Computed values

PBEsol gives Ba2PdS [R-3m] a shear modulus (Hill average) of 19.40 GPa, a Young's modulus (Hill average) of 49.90 GPa, an elastic constant C11 of 62.40 GPa, an elastic constant C12 of 22.46 GPa and an elastic constant C13 of 29.62 GPa. r2SCAN predicts that Ba3Sn2GeF18 [R32] has an electron effective mass of 0.77 electron masses. r2SCAN predicts that CoNiV2Sb4 [P-3m1] (+0.75% biaxial strain in the (0001) plane) has a volume of 18.3 Å³ per atom. PET-OMat-S (machine-learned potential) gives Cs4Cu2PSb [Amm2, #38] a shear modulus (Hill average) of 5.35 GPa, a Young's modulus (Hill average) of 14.33 GPa, a Poisson's ratio (Hill average) of 0.338, a longitudinal speed of sound in a polycrystal of 2.211 km/s, a transverse speed of sound in a polycrystal of 1.093 km/s and an elastic Debye temperature of 109.0 K. vdW-DF-cx gives Nb3SnTe6 [P6322] a density of states within about 0.4 eV of the Fermi level of 0.496 states/eV per atom. OFR2 predicts that Pt3TeSe3S2 [Cm, #8] (-3% biaxial strain in the (010) plane) has a density of states within about 0.2 eV of the Fermi level of 0.197 states/eV per atom. MACE-MPA-0 (machine-learned potential) gives SrZrO3 [R-3c] a volume of 14.4 Å³ per atom. In experiments on SrZrO3 (Pnma), the volume is 13.79 Å³/atom (diffraction). MACE-MPA-0 (machine-learned potential) gives Pu [Fddd, #70] (+2.4% biaxial strain in the (010) plane) (remark: without LO-TO splitting) a highest zone-center phonon of 154 cm⁻¹. HLE16 predicts that monoclinic Ba2BiTaO6 (remark: doubtful) has a hole mass (harmonic mean over directions) of 0.457 m_e. PET-OMAD-S (machine-learned potential) predicts that CaNiSi2 [P63/mmc] (+1% uniaxial strain along [0001]) has a volume of 17.0 Å³ per atom. r2SCAN predicts that Nb3Co8Pt [P3m1, #156] (at 6 GPa) has a change in volume of -2.698 %. LDA (VWN) predicts that Cu3Au-type PdCu3 (-3% uniaxial strain along [111], other dimensions held) has a density of states within about 0.2 eV of the Fermi level of 0.354 states/eV per atom and a mean Fermi velocity of 7.064 10⁵ m/s.